Calculated properties

delafossite CuFeO2 (space group R-3m, No. 166) / r²SCAN+U+rVV10 / mass density: 5.56 g/cm³ / formation energy ΔE_cp relative to the most competing phases: 21 meV/atom; vs experimental value: density 5.41 g/cm³ (delafossite, natural mineral)
Y4Pt3Ge4 (space group C2/m) / r2SCAN meta-GGA / net magnetic moment μ: 0.0 μ_B/atom
tetragonal CdInAlTe4 (space group I-4, No. 82) / HSEsol / calculated minimum vertical gap between the valence and conduction bands: 2.13 eV / mass density: 5.51 g/cm³ / formation energy ΔE_cp relative to the most competing phases: -2 meV/atom
tetragonal SrCu2As2 (space group I4/mmm, No. 139) / r2SCAN meta-GGA / modulus of elasticity in shear: 35 GPa / Young's modulus: 91 GPa
cubic Co2SiO4 (space group Fd-3m, No. 227) / r²SCAN+U / mass density: 5.15 g/cm³; vs experimental value: density 5.174 g/cm³ (spinel, from X-ray cell)
Th2Co15Zn2 (space group R-3m) / r2SCAN meta-GGA / ΔH_f: -0.1 eV/atom
LaIr2Ge2 (space group C2/m), no spin / r2SCAN meta-GGA / mass density: 10.75 g/cm³ / cohesive energy E_c: 5.80 eV/atom / density of states at the Fermi energy: 0.589 per eV per atom
monoclinic FeCr5S8 (space group P2/m, No. 10) / r2SCAN meta-GGA / mass density: 4.01 g/cm³ / formation energy ΔE_cp relative to the most competing phases: 17 meV/atom / cohesive energy E_c: 4.23 eV/atom / density of states at the Fermi energy: 0.24 per eV per atom
rhombohedral Ba3(BO3)2 (space group R-3c, No. 167) / r2SCAN meta-GGA / mass density: 4.98 g/cm³ / formation energy ΔE_cp relative to the most competing phases: 7 meV/atom / cohesive energy E_c: 6.25 eV/atom
hexagonal ReB2 (space group P6/mmm, No. 191) / r2SCAN meta-GGA / net magnetic moment μ: 0.0 μ_B/atom
monoclinic RbKCrCl4 (space group P2_1, No. 4) / r²SCAN+rVV10 / ΔH_f: -1.9 eV/atom
rhombohedral FeCrVO7 (space group R3, No. 146), element: Fe / PBEsol+U+V / average U value from linear response theory: 6.89 eV / mean linear-response V (metal–ligand): 1.63 eV / d-state share of the valence band edge calculated with PBEsol+U+V: 7 %
hexagonal MnOs (space group P6_3/mmc, No. 194) / DFT (PBE) / mass density: 15.46 g/cm³ / cohesive energy E_c: 6.11 eV/atom / density of states at the Fermi energy: 0.95 per eV per atom
tetragonal CaO2 (space group I4/mmm, No. 139) / r²SCAN+rVV10 / mass density: 3.39 g/cm³ / formation energy ΔE_cp relative to the most competing phases: 76 meV/atom / cohesive energy E_c: 4.79 eV/atom; vs experimental value: density 3.23 g/cm³
rhombohedral MnCl (space group R-3m, No. 166) / r²SCAN+U+rVV10 / maximum on-site magnetic moment: 4.37 μB / spontaneous magnetization: 0.00 T / energy change from FM to the most stable non-FM ordering: -311 meV per magnetic atom
post-aragonite CaCO3 (space group Pmmn, No. 59) / HSE06 hybrid DFT / calculated minimum vertical gap between the valence and conduction bands: 6.47 eV
CsCl-type YSb (space group Pm-3m, No. 221) / r²SCAN+rVV10 / atomic volume: 27 Å3/atom; vs experimental value: YSb (Fm-3m): volume 29.28 Å³/atom (diffraction)
orthorhombic CaAl2Se4 (space group Ama2, No. 40) / HSE06 hybrid DFT / calculated bandgap: 3.6 eV
KFe4Se4 (space group Amm2), compare: mixture / PBE against the same mixture / PBE decomposition energy E_d (compound minus competing-phase mixture): 41 meV/atom
Y4Cu7Be2Si7 (space group P4mm) / DFT (PBE) / mass density: 5.45 g/cm³ / formation energy ΔE_cp relative to the most competing phases: 37 meV/atom / cohesive energy E_c: 4.57 eV/atom / density of states at the Fermi energy: 0.30 per eV per atom
KBrO3 (space group R3m) / diffusion Monte Carlo on cohesion (with LDA's fixed nodes, against r²SCAN+rVV10) / change in cohesive energy on going from DFT to diffusion QMC: -0.22 eV/atom
double perovskite Cs2NaInF6 / HSE06 hybrid DFT / calculated bandgap: 7.8 eV
Li3MoBr6 (space group R3m) / r²SCAN+D4 / maximum on-site magnetic moment: 1.98 μB / spontaneous magnetization: 0.00 T
AgInSn2S6 (space group C2/c) / r2SCAN meta-GGA / calculated minimum vertical gap between the valence and conduction bands: 1.21 eV
cubic CeAuSn (space group F-43m, No. 216) / r2SCAN meta-GGA / mass density: 9.22 g/cm³ / formation energy ΔE_cp relative to the most competing phases: 8 meV/atom / cohesive energy E_c: 4.44 eV/atom
monoclinic C2H6O4N2S (space group C2, No. 5), non-spin-polarized / r²SCAN+D4 / ΔH_f: -0.6 eV/atom
KBF2(OH)2 (space group P212121) / PBE0 / bandgap calculated with the PBE0 hybrid functional: 8.85 eV
monoclinic Pr2ZnO4 (space group C2/m, No. 12) / r2SCAN meta-GGA / mass density: 6.26 g/cm³
monoclinic CuCrO(AsO4) (space group C2/c, No. 15) / r2SCAN meta-GGA / current spin polarization P (maximized over direction): 0.0 % / max. AM spin splitting: 0.00 eV / average altermagnetic (AM) splitting of opposite-spin bands: 0.000 eV / stabilization energy of the best altermagnetic state over the best non-altermagnetic state: -0.1 meV per magnetic atom
hexagonal NaSnN (space group P6_3mc, No. 186) / vdW-DF-cx / mass density: 4.92 g/cm³ / formation energy ΔE_cp relative to the most competing phases: 1 meV/atom
ScZr3N5 (space group Cm) / HSE06 hybrid DFT / calculated minimum vertical gap between the valence and conduction bands: 2.73 eV
hexagonal Co3Ga2Sn (space group P-6m2, No. 187) / r2SCAN meta-GGA / net magnetic moment μ: 0.0 μ_B/atom